Crystal; Space group; System; Functional; Remark; Result; experimental value
ZrCa6S8; Fm-3m; -; HSE06; -; "lattice constant a 11.32 Å; density 2.696 g/cm³; mean distance to the nearest neighbour 2.718 Å"; -
GaIn3Te4; Cmcm; -; HSE06; -; "lattice constant a 12.18 Å; lattice constant b 7.012 Å; lattice constant c 12.16 Å; density 5.915 g/cm³; mean distance to the nearest neighbour 2.861 Å"; -
GaIn5P6; P31m; -; r²SCAN; -; "lattice constant a 7.124 Å; lattice constant c 6.758 Å; density 4.638 g/cm³; mean distance to the nearest neighbour 2.475 Å"; -
Co2NiCu3Sn6; R-3; -; r²SCAN; -; "lattice constant a 6.950 Å; lattice constant c 15.16 Å; density 8.477 g/cm³; mean distance to the nearest neighbour 2.550 Å; shortest distance from Sn to its first shell of neighbours 2.577 Å; longest distance from Sn to its first shell of neighbours 2.708 Å"; -
Pt2VTa; Fmmm; -; r²SCAN; -; "lattice constant a 5.471 Å; lattice constant b 5.477 Å; lattice constant c 8.051 Å; density 17.13 g/cm³; mean distance to the nearest neighbour 2.736 Å; mean distance from V to its 12 nearest neighbours 2.774 Å"; -
CaZn2Si2; I4/mmm; -; r²SCAN; -; "lattice constant a 4.200 Å; lattice constant c 10.14 Å; density 4.216 g/cm³; mean distance to the nearest neighbour 2.577 Å; mean distance from Si to its 5 nearest neighbours 2.471 Å"; a = 4.173, c = 10.576 Å (single crystal, single-crystal X-ray diffraction)
zinc metatitanate; Cmc2_1; -; r²SCAN; -; "lattice constant a 3.020 Å; lattice constant b 13.71 Å; lattice constant c 5.093 Å; density 5.080 g/cm³; mean distance to the nearest neighbour 1.890 Å; shortest distance from O to its first shell of neighbours 1.841 Å"; ZnTiO3 (R-3): density 5.16 g/cm³
Fe2MnTi3; P4/mmm; at 4 GPa; r²SCAN; -; "lattice constant a 2.928 Å; lattice constant c 8.839 Å; density 6.796 g/cm³; mean distance to the nearest neighbour 2.537 Å; shortest distance from Mn to its first shell of neighbours 2.551 Å; longest distance from Mn to its first shell of neighbours 2.551 Å"; -
Pt5AlP; P4/mmm; -; r²SCAN; -; "lattice constant a 3.915 Å; lattice constant c 6.828 Å; density 16.40 g/cm³; mean distance to the nearest neighbour 2.532 Å"; a = 3.898, c = 6.806 Å (tetragonal 1-5-1 layered structure, 300 K, synchrotron powder XRD)
HfLi2Sr2Se5; C2/m; -1% biaxial strain in the (001) plane; HSE06; -; "lattice constant a 13.62 Å; lattice constant b 4.013 Å; lattice constant c 10.23 Å; density 5.230 g/cm³; mean distance to the nearest neighbour 2.653 Å; shortest distance from Sr to its first shell of neighbours 3.063 Å"; -
PbSn2Si; I-42d; -; r²SCAN; -; "lattice constant a 6.392 Å; lattice constant c 12.63 Å; density 6.083 g/cm³; mean distance to the nearest neighbour 2.694 Å; shortest distance from Sn to its first shell of neighbours 2.624 Å; longest distance from Sn to its first shell of neighbours 2.904 Å"; -
bismuthinite (bismuth trisulfide); Pnma; -2.4% uniaxial strain along [001]; r2SCAN+D3(BJ); -; "lattice constant a 11.44 Å; lattice constant b 4.005 Å; lattice constant c 10.81 Å; density 6.894 g/cm³; mean distance to the nearest neighbour 2.663 Å; shortest distance from Bi to its first shell of neighbours 2.617 Å"; "Bi2S3 (Pnma): a = 11.322 Å (powder X-ray diffraction, on the paper's own axes); unstrained Bi2S3 (Pnma): density 7 g/cm³"
Mo2WTiSi8; P4/mmm; -; r²SCAN; -; "lattice constant a 3.196 Å; lattice constant c 15.87 Å; density 6.638 g/cm³; mean distance to the nearest neighbour 2.607 Å"; -
lanthanum diselenide; P2_1/c; -; r²SCAN; -; "lattice constant a 8.623 Å; lattice constant b 4.287 Å; lattice constant c 8.562 Å; density 6.230 g/cm³; mean distance to the nearest neighbour 2.846 Å; β of the conventional cell 90.22 °"; -
RbCsHCl; R3m; -; r²SCAN; -; "lattice constant a 4.595 Å; lattice constant c 22.85 Å; density 3.039 g/cm³; mean distance to the nearest neighbour 3.188 Å; mean distance from Cl to its 6 nearest neighbours 3.366 Å"; -
IrTaSi; F-43m; -; r²SCAN; -; "lattice constant a 5.921 Å; density 12.84 g/cm³; mean distance to the nearest neighbour 2.564 Å"; -
Hg4Mg2Se5S; Cm; +0.75% biaxial strain in the (100) plane; HSE06; -; "lattice constant a 7.346 Å; lattice constant b 12.93 Å; lattice constant c 7.057 Å; density 6.330 g/cm³; mean distance to the nearest neighbour 2.571 Å; shortest distance from Se to its first shell of neighbours 2.575 Å"; -
RbAsCl3F; P1; -1.5% biaxial strain in the (001) plane; PBEsol; doubtful; "lattice constant a 5.034 Å; lattice constant b 5.166 Å; lattice constant c 7.989 Å; shortest distance from F to its first shell of neighbours 1.763 Å; longest distance from F to its first shell of neighbours 1.763 Å; strain normal to the (001) plane 1.578 %"; -
LiSb3O4Cl2; Amm2; -; r²SCAN; -; "lattice constant a 5.294 Å; lattice constant b 5.305 Å; lattice constant c 11.78 Å; density 5.092 g/cm³; mean distance to the nearest neighbour 2.325 Å"; -
BiSb3Nb4O16; P1; -; r²SCAN; -; "lattice constant a 5.535 Å; lattice constant b 7.645 Å; lattice constant c 8.145 Å; density 5.946 g/cm³; mean distance to the nearest neighbour 1.928 Å"; -
Cd8S3SeTe4; P3m1; -; r²SCAN; -; "lattice constant a 4.417 Å; lattice constant c 28.95 Å; density 5.381 g/cm³; mean distance to the nearest neighbour 2.643 Å"; -
lithium orthoniobate; I4/mmm; -; PBEsol; -; "lattice constant a 4.096 Å; lattice constant c 8.429 Å; density 4.173 g/cm³; mean distance to the nearest neighbour 1.999 Å"; -
scandium dioxide; C2/m; -; HSE06; -; "lattice constant a 6.552 Å; lattice constant b 3.364 Å; lattice constant c 5.742 Å; density 4.060 g/cm³; mean distance to the nearest neighbour 1.882 Å; β of the conventional cell 95.73 °"; -
GaAuTe2; I-42d; -; r²SCAN; -; "lattice constant a 6.260 Å; lattice constant c 12.28 Å; density 7.206 g/cm³; mean distance to the nearest neighbour 2.675 Å; mean distance from Te to its 4 nearest neighbours 2.694 Å"; -
ZnBeSeTe; R3m; -; r²SCAN; -; "lattice constant a 4.008 Å; lattice constant c 19.56 Å; density 5.144 g/cm³; mean distance to the nearest neighbour 2.341 Å; shortest distance from Se to its first shell of neighbours 2.223 Å; longest distance from Se to its first shell of neighbours 2.462 Å"; -
NiZrO3; R-3; -; HSE06; -; "lattice constant a 5.316 Å; lattice constant c 13.95 Å; density 5.774 g/cm³; mean distance to the nearest neighbour 2.037 Å; shortest distance from O to its first shell of neighbours 2.020 Å; longest distance from O to its first shell of neighbours 2.195 Å"; -
Sn3GeO8; Immm; -; r²SCAN; -; "lattice constant a 6.239 Å; lattice constant b 6.609 Å; lattice constant c 6.627 Å; density 6.767 g/cm³; mean distance to the nearest neighbour 1.962 Å"; -
Y2CN2O2; P6_3/mmc; -; r²SCAN; -; "lattice constant a 3.706 Å; lattice constant c 16.38 Å; density 4.258 g/cm³; mean distance to the nearest neighbour 1.798 Å"; -
WVS2Se2; P-6m2; -; r2SCAN+D3(BJ); -; "lattice constant a 3.233 Å; lattice constant c 12.62 Å; density 6.642 g/cm³; mean distance to the nearest neighbour 2.441 Å"; -
In3Hg3As2PSe3; Cm; -; r²SCAN; -; "lattice constant a 7.454 Å; lattice constant b 12.91 Å; lattice constant c 7.516 Å; density 6.634 g/cm³; mean distance to the nearest neighbour 2.570 Å; β of the conventional cell 109.3 °"; -
Al2LuSi2; P-3m1; +1.6% biaxial strain in the (0001) plane; r²SCAN; -; "lattice constant a 4.230 Å; lattice constant c 6.325 Å; density 4.830 g/cm³; mean distance to the nearest neighbour 2.594 Å; shortest distance from Si to its first shell of neighbours 2.511 Å; longest distance from Si to its first shell of neighbours 2.514 Å"; -
CuGe2As3; Cm; -; r²SCAN; -; "lattice constant a 6.880 Å; lattice constant b 11.83 Å; lattice constant c 3.969 Å; density 5.455 g/cm³; mean distance to the nearest neighbour 2.376 Å; mean distance from As to its 4 nearest neighbours 2.429 Å"; -